First-principles data

formula, space group, case, theory, remark, result, experimental value
Eu2Zn4Si3Ge, Amm2, -, hybrid DFT (HSE06), -, theoretical electronic band gap 0.00 eV, -
As2 In2 S1 Se4 Te1, "P3m1, #156", 1/1 superlattice, r2SCAN+rVV10, -, hole eff. mass (directional harmonic avg.) 0.778 m_0, -
CdSSe2, C2/m, -, DFT-LDA, -, ΔEf -0.16 eV per atom, -
tetragonal BaTiO3, "P4mm, #99", -, hybrid DFT (HSE06), -, theoretical electronic band gap 3.34 eV, band gap 3.2 eV
Hf3 Ir2 Ru4 Zr3, "Pmma, #51", 2/2 superlattice, hybrid DFT (HSE06), -, ΔEf -0.96 eV per atom, -
Ge1 Pd2 Si1 Ti2, "Pmc21, #26", 4/4 superlattice, DFT (PBEsol), -, ΔEf -0.86 eV per atom, -
Cr1 N1 V1, "P31m, #157", 1/1 superlattice, hybrid DFT (HSE06), -, mean atomic volume 9.7 Å³ per atom, -
Ba3STe2, P-3m1, -, DFT (PBEsol), -, theoretical electronic band gap 1.37 eV, -
O2 Si1 Sn1 Sr6, "P4/mmm, #123", 1/1 superlattice, hybrid DFT (HSE06), -, ΔEf -1.45 eV per atom, -
LiBaCaCuO4, Pmmm, 1 + 1 superlattice, BEEF-vdW, doubtful, electron effective mass 1.59 m_0, -
SrRhO, P42/mmc, -, SevenNet-l3i5 (machine-learned potential), doubtful: it relaxed to a cell whose proportions differ from the given one's by over 8%, elastic constant C44 19.85 GPa; maximum zone-centre phonon frequency ω_max of the modelled cell 705.4 cm⁻¹; ν_VRH 0.334; vL (polycrystal) 4.312 km/s; vt (polycrystal) 2.153 km/s; θD from the mean sound velocity 270.9 K, -
Ag2 V1, "C2/m, #12", -, PET-OMAD-S (machine-learned potential), -, maximum zone-centre phonon frequency ω_max of the modelled cell 313.1 cm⁻¹, -
C2 Ga1 In1 O2 Y2, "P3m1, #156", 2/2 superlattice, hybrid DFT (HSE06), -, mean atomic volume 14.6 Å³ per atom, -
Co4 Cu1 Mn1 Sn2, "P4/mmm, #123", 1/1 superlattice, DFT (r2SCAN), doubtful: it relaxed to a cell whose proportions differ from the given one's by over 8%, DOS within ~0.4 eV of EF 0.670 states/eV per atom; spin polarisation near the Fermi level -38.27 %; polycrystalline shear modulus in the Voigt-Reuss-Hill approximation 75.24 GPa; polycrystalline Young's modulus (Hill) 192.9 GPa; elastic constant C11 261.0 GPa; elastic constant C12 54.47 GPa, -
wolframite-type MgMoO4, "P2/c, #13", -, DFT (PBEsol), -, ΔEf -2.39 eV per atom, MgMoO4 (C2/m): formation enthalpy -329.9 kcal/mol (298 K)
Cu2GeSSe2, Cmc21, -, DFT (PBEsol), -, mean atomic volume 20.0 Å³ per atom, -
Au1 Cu2 Ga1 S2 Se2, "P-42m, #111", 2/2 superlattice, DFT (r2SCAN), -, theoretical electronic band gap 0.00 eV, -
O3 Si1 Zn1, "R3c, #161", -, DFT (PBEsol), -, vt (polycrystal) 5.116 km/s; θD from the mean sound velocity 831.0 K, -
Y2SnGe, Amm2, 3 + 3 superlattice, DFT (r2SCAN), -, crystal density 6.099 g/cm^3; mean nearest-neighbour distance 2.906 Å; unit-cell parameter a 12.40 Å; lattice parameter b 4.378 Å; lattice constant c 11.10 Å; mean bond length at the Sn site for 9-fold coordination 3.122 Å, -
Cr4CoRh, F-43m, 1 + 1 superlattice, LDA+SOC, -, DOS within ~0.4 eV of EF 1.019 states/eV per atom, -
Co3 Nb4 Pt3 Ru2, "R-3m, #166", 2/2 superlattice, PET-OMat-S (machine-learned potential), -, mean atomic volume 15.1 Å³ per atom, -
Ag1 Cd1 Cu1 S2 Se2 Sn1, "P-4, #81", 2/2 superlattice, DFT (r2SCAN), -, median ħω of optical transitions 3.111 eV, -
Hf1 Nb4 Ti1, "Amm2, #38", 1/1 superlattice, BLYP, -, DOS within ~0.4 eV of EF 1.431 states/eV per atom, -
Be1 Cd1 Mg1 S1 Se2, "Pmn21, #31", 2/2 superlattice, mBJ, doubtful, hole eff. mass (directional harmonic avg.) 0.633 m_0, -